How well do first-principles methods describe Tm2Te4SO14 (P-1)?

Volume: calculated: DFT-r2SCAN 14.07 Å³/atom | measured: 14.01 Å³/atom (100 K, diffraction)